Simulation summary

CaO<sub>2</sub> (I4/mmm) | DFT-PBEsol (remark: without LO-TO splitting) | ω<sub>max</sub>(Γ) 921 cm-1
wurtzite InN (P63mc), -0.5% uniaxial strain along [0001] | DFT-PBEsol (remark: without LO-TO splitting) | ω<sub>max</sub>(Γ) 567 cm-1; vs expt.: InN (F-43m): highest zone-centre phonon 457 cm⁻¹ (film, Raman scattering)